Computed values

Compound	Space group	System	measured	Method	Remark	Result
monoclinic Ru2GeSi	P2_1	-	-	GGA-PBE	-	lowest optical-branch frequency at the BZ center (negative for an imaginary mode) 131.6 1/cm
tetragonal Pt2GeSi	P4/mmm	at p = 8 GPa	-	r²SCAN	-	N(E) within ~0.2 eV of E_F 0.441 states/eV per atom; average v_F 7.333 10⁵ m/s
rhombohedral MnAg	R-3m	using the MnCu cell parameters	-	LDA (VWN)	-	N(E) within ~0.2 eV of E_F 1.231 states/eV per atom; average v_F 3.369 10⁵ m/s; largest single-site spin moment (m_max) 0.000 μ_B
hexagonal Sc2TaBiN4	P-6m2	-3% uniaxial deformation along [1-100]	-	PET-OMAD-S (machine-learned potential)	-	strain energy per atom 10.81 meV atom⁻¹; uniaxial stress σ (positive in tension) -10.17 GPa
orthorhombic Al2SbPO8	P222	-	-	r2SCAN+rVV10	-	calculated E_gap 3.3 eV
rhombohedral La2NP	R-3m	(0001) biaxial strain, ε = +1%	-	GGA-PBE	-	strain energy per atom 2.222 meV atom⁻¹; half-trace of the in-plane stress tensor (compression negative) 1.582 GPa
cubic Al3InP4	P-43m	+0.5% uniaxial deformation along [001]	-	B3LYP	-	calculated E_gap 3.0 eV
tetragonal Cu2HgSnSe4	I-42m	using the Cu2HgSnS4 cell parameters	-	GGA-PBEsol	-	mean nearest-neighbor separation 2.331 Å; average nearest-neighbor distance at the 4-coordinate Se site 2.392 Å
zinc-blende ZnS	F-43m	-1.5% biaxial strain in the (110) plane	unstrained ZnS (F-43m): volume 19.78 Å³/atom (diffraction)	Stillinger-Weber (force field)	-	atomic volume 20 Å3/atom
trigonal AlWN2	P-3m1	-	-	GGA-PBEsol	-	atomic volume 9 Å3/atom
monoclinic InGa5Te6	Cm	-	-	r2SCAN+D3(BJ)	doubtful	average electron effective mass 0.26 m_e
rhombohedral FeCO3	R-3c	at p = 5 GPa	-	LDA	without LO-TO splitting	ω_max(Γ) 1432 1/cm
trigonal In5AlP5As	P3m1	+1.6% uniaxial deformation along [1-100]	-	GGA-PBEsol	-	harmonic mean of the directional hole effective masses 0.126 m_e; strain energy per atom 1.763 meV atom⁻¹; uniaxial stress σ (positive in tension) 1.425 GPa
body-centered cubic Au	-	-	-	GGA-PBE	-	average v_F 13.62 10⁵ m/s; elastic stiffness c11 136.2 GPa; elastic stiffness c12 146.3 GPa; elastic stiffness c44 60.28 GPa
orthorhombic Sn2S3Se	Ima2	ε_biax = +1% in the (001) plane, all other strains zero	-	GGA-PBE	-	strain energy per atom 1.051 meV atom⁻¹; half-trace of the in-plane stress tensor (compression negative) 0.859 GPa
GaSe	-	freestanding sheet	-	GGA-PBEsol	-	VBM depth below vacuum 5.9 eV